C4H3CuI2N2 (P212121): calculated and measured properties

### Volume
| source | value | notes |
|---|---|---|
| r2SCAN+rVV10 | 15.97 Å³/atom | calculated |
| expt. | 16.93 Å³/atom | 293 K, diffraction |